{"compound": "ordered NiSi0.25Ge0.75", "space_group": "Pm", "system": "ε_biax = -2.4% in the (100) plane", "method": "DFT-LDA", "density of states within about 0.2 eV of the Fermi energy [states/eV per atom]": 0.270, "⟨σ_∥⟩ (tension positive) [GPa]": -4.760}
{"compound": "SnCd3Hf4O12", "space_group": "Im-3", "method": "MACE-MPA-0 (machine-learned potential)", "G_Hill [GPa]": 79.86, "Young's modulus E in the Hill approximation [GPa]": 208.0, "elastic modulus C11 [GPa]": 307.5, "elastic modulus C12 [GPa]": 109.3, "elastic modulus C44 [GPa]": 69.11, "polycrystalline Poisson's ratio ν (Hill average)": 0.302}
{"compound": "fcc Sn", "system": "-2.4% uniaxial strain parallel to [111]", "observed": "unstrained Sn (I41/amd): volume = 27.06 Å³/atom (298 K, diffraction)", "method": "DFT-LDA", "remark": "doubtful: the k-mesh, or the interpolation on it, may be too coarse", "mean atomic volume [Å³ per atom]": 26.1}
{"compound": "ordered Hf0.5Zr0.5SiO4", "space_group": "I-4m2", "method": "DFT (PBEsol)", "E_f [eV atom⁻¹]": -3.28}
{"compound": "YFeO3", "space_group": "Pm-3m", "method": "DFT (PBE)", "remark": "without LO-TO splitting", "highest Γ-point phonon frequency [cm⁻¹]": 705}
{"compound": "BaCaZr2O6", "space_group": "Amm2", "method": "DFT (PBEsol)", "lowest optical-branch frequency at the BZ center (negative for an imaginary mode) [cm⁻¹]": -96.20}
{"compound": "Sr3SiS", "space_group": "P3m1", "method": "r²SCAN+SOC", "remark": "doubtful: it includes the strain energy of another functional's geometry", "E_f [eV atom⁻¹]": -0.91}
{"compound": "ordered Hg0.5Zn0.5S", "space_group": "R3m", "method": "DFT (PBE)", "lattice parameter a [angstrom]": 4.027, "unit-cell parameter c [angstrom]": 40.05, "density [g/cm³]": 5.846, "average nearest-neighbor distance ⟨d_NN⟩ [angstrom]": 2.433}
{"compound": "SbAlNP", "space_group": "R3m", "method": "DFT (PBEsol)", "E_f [eV atom⁻¹]": -0.28}
{"compound": "AuBiSn2O6", "space_group": "Pmm2", "method": "DFT (PBE)", "directionally averaged hole effective mass (harmonic mean) [m_e]": 1.698}
{"compound": "Nb2Ti3N5", "space_group": "Immm", "method": "DFT (PBEsol)", "density of states within about 0.2 eV of the Fermi energy [states/eV per atom]": 0.433}
{"compound": "Sr3CdFe2O6", "space_group": "C2/m", "system": "ε_biax = +0.8% in the (100) plane", "method": "PET-OMat-S (machine-learned potential)", "total energy per atom referenced to zero strain [meV per atom]": 1.093, "⟨σ_∥⟩ (tension positive) [GPa]": 1.456}
{"compound": "ReMnAl2Pb2", "space_group": "P-4m2", "system": "at the lattice parameters of ReMnAl2Sn2", "method": "DFT (PBEsol)", "total magnetic moment per atom [Bohr magnetons per atom]": 0.45}
{"compound": "NdRh3C", "space_group": "Pm-3m", "system": "ε_biax = +0.75% in the (001) plane", "method": "DFT (PBEsol)", "mean atomic volume [Å³ per atom]": 14.6}
{"compound": "InTe", "space_group": "P63/mmc", "method": "PBE+D3(BJ)", "energy per atom referenced to the C2/m structure [meV per atom]": 5.41}
{"compound": "LaAsO4", "space_group": "I41/amd", "system": "at 16 GPa", "method": "DFT-LDA", "remark": "doubtful", "shortest As nearest-neighbour distance [angstrom]": 1.676, "distance from arsenic to the furthest atom in its first coordination sphere [angstrom]": 1.676}
{"compound": "BaAg2Pb", "space_group": "R-3m", "method": "PET-OMat-S (machine-learned potential)", "remark": "without LO-TO splitting", "highest Γ-point phonon frequency [cm⁻¹]": 107}
{"compound": "Pt8Bi2Te", "space_group": "P4/mmm", "method": "DFT (PBEsol)", "density [g/cm³]": 17.59, "average nearest-neighbor distance ⟨d_NN⟩ [angstrom]": 2.778, "lattice parameter a [angstrom]": 3.969, "unit-cell parameter c [angstrom]": 12.63, "average distance from the Bi site to its 12 nearest neighbors [angstrom]": 2.925}
{"compound": "hexagonal BN", "method": "DFT (PBE)", "electron effective mass m* [m_e]": 0.53}
{"compound": "Mo", "observed": "bulk modulus = 272.5 GPa (bcc)", "method": "WC", "incompressibility [GPa]": 275}
{"compound": "ordered ZnSn0.5Si0.5O3", "space_group": "R3", "method": "PBE0@PBE", "calculated minimum vertical band gap [eV]": 5.177}
{"compound": "PtNi3SiGe3", "space_group": "Pm", "method": "DFT (PBE)", "mean atomic volume [Å³ per atom]": 14.2}
{"compound": "Cu4AlVO8", "space_group": "P2/m", "method": "DFT-LDA", "total magnetic moment per atom [Bohr magnetons per atom]": 0.00}
{"compound": "KLiSnN2", "space_group": "P-4m2", "system": "ε_biax = -1% in the (100) plane", "method": "DFT (PBEsol)", "lowest optical-branch frequency at the BZ center (negative for an imaginary mode) [cm⁻¹]": 91.90}